W4B3 in C2/m; r2SCAN meta-GGA; electronic DOS in a window of about ±0.2 eV centered on the Fermi energy 0.429 states/eV per atom
AlRh2Sc3 in P4/mmm; SG4 (remark: doubtful); electronic DOS in a window of about ±0.2 eV centered on the Fermi energy 0.461 states/eV per atom
RuTi3 (110) surface in Fm-3m, 11.0 Å thick layer; BEEF-vdW; computed electronic band gap 0.00 eV
Ni4SrO8 in R-3m; r2SCAN meta-GGA; electronic DOS in a window of about ±0.4 eV centered on the Fermi energy 0.354 states/eV per atom; spin polarization ratio near the Fermi energy 12.96 %; maximum local spin moment 1.671 μ_B
InRu3Nb2 in P4/mmm, neutral antisite Ru on the In sublattice, 24-atom supercell, referenced to the pure elements; optB86b-vdW (remark: doubtful: it includes the strain energy of another functional's geometry); E_form 1.96 eV
Pb3Sn3SeTe5 in P2/m, Al substituting for Pb (next to 6 Te), 1 in 6; DFT (PBEsol); substitutional energy 0.53 eV
V2HfO6 in C2/m, Al substitutional on vanadium, substituted fraction x = 1/6; r2SCAN meta-GGA; net μ_spin per cell 4 μ_B; maximum local spin moment 0.772 μ_B
Cs2PuO2Cl4 in C2/m, (001) surface, 11.8 Å film; HSEsol; conduction band minimum below the vacuum level 4.79 eV
Ti2BN in Cmcm, neutral antisite B on the N sublattice, 32-atom supercell, referenced to the pure elements; r2SCAN meta-GGA; E_form 2.70 eV
Al2GaY in P4/mmm, Si substitutional on Al, substituted fraction x = 1/16; DFT (PBEsol); substitutional energy 0.14 eV
Pd14FeNb in P4/mmm, neutral antisite Fe on the Pd sublattice (site 4 of 5), supercell of 32 atoms; optB86b-vdW; electronic DOS in a window of about ±0.4 eV centered on the Fermi energy 1.013 states/eV per atom; spin polarization ratio near the Fermi energy -14.50 %; net μ_spin per cell 11.78 μ_B; maximum local spin moment 3.179 μ_B
TiZrHf4N6 in P-1, Cl substitutional on N (next to 6 Hf), substituted fraction x = 1/12; r2SCAN meta-GGA; electronic DOS in a window of about ±0.4 eV centered on the Fermi energy 0.330 states/eV per atom
perovskite copper(II) selenite; DFT (PBEsol); maximum local spin moment 0.583 μ_B; vs lab value: CuSeO3 (P21/c): ordered moment = 0.73 μB (for Cu, the larger of two copper sites' moments, at 1.5 K, by neutron diffraction, on a powder and a single crystal)
8H-zinc sulphide; sX-LDA; computed widest DOS gap near the Fermi level EF 3.108 eV; computed electronic gap between occupied and empty levels 3.108 eV; vs lab value: band gap = 3.83 eV (8H)
Co2MoTi3 in Cmmm; DFT (PBEsol); magnetic moment per atom 0.05 μ_B/atom
NiCeB4 in I4/mmm, neutral Ce vacancy (20-fold site), supercell of 24 atoms; HSE06 hybrid DFT; electronic DOS in a window of about ±0.4 eV centered on the Fermi energy 0.364 states/eV per atom